Q: What does PBE+D3(BJ) give for Sn2S3Se [P3m1] (under 1.5 GPa pressure)?
A: The volume is 22.3 Å³ per atom.

Task: estimate the GGA-PBEsol result for MgCdSSe [R3m] (+1.2% [0001] uniaxial strain) (remark: without LO-TO splitting).
Answer: highest zone-center phonon frequency 333 cm⁻¹

Q: What does GGA-PBEsol give for lead zirconate titanate 50/50 [I4/m] (+2% (110) biaxial strain, out-of-plane dimension fixed)?
A: The energy relative to the unstrained cell is 12.32 meV/atom and the mean in-plane stress, positive in tension is 7.593 GPa.

Q: What does GGA-PBEsol give for orthorhombic diruthenium trisilicide?
A: The longest distance from Si to its first shell of neighbours is 2.806 Å.

Experimentally, FeTe (P63/mmc) has a volume of 17.67 Å³/atom (diffraction).
Task: estimate the GGA-PBEsol result for iron monotelluride [Cmcm] (remark: not the ground state).
Answer: volume 17.4 Å³ per atom

Task: estimate the PBEsol+D3(BJ) result for Ga4N2PAs [Pm].
Answer: density of states within about 0.2 eV of the Fermi level 0.107 states/eV per atom

Task: estimate the PW91 result for a 2D sheet of ZrSnSe4.
Answer: density of states within about 0.2 eV of the Fermi level 0.191 states/eV per atom

Q: What does PET-OMAD-S (machine-learned potential) give for SnGe3 [P3m1] (uniaxially strained by +2.4% along [0001], zero transverse strain)?
A: The energy relative to the unstrained cell is 4.903 meV/atom and the uniaxial stress, positive in tension is 2.491 GPa.

Task: estimate the PET-MAD-S 1.6 (machine-learned potential) result for C15 HfZn2 [Fd-3m].
Answer: lowest optical phonon at the zone centre (negative if imaginary) 97.59 cm⁻¹

Q: What does GGA-PBEsol give for Cs2Pb2Cl3Br3 [P4mm]?
A: The energy relative to the P-4m2 order is -0.760 meV/atom.

Q: What does GGA-PBE give for L12 Pd3Au [Pm-3m] (-2% (110) biaxial strain)?
A: The density is 13.66 g/cm³, the mean distance to the nearest neighbour is 2.768 Å, the shortest distance from Pd to its first shell of neighbours is 2.768 Å, the longest distance from Pd to its first shell of neighbours is 2.895 Å and the strain normal to the (110) plane is 2.493 %.

Task: estimate the PBE+U result for LiNiMnO4 [Imma].
Answer: volume 10.0 Å³ per atom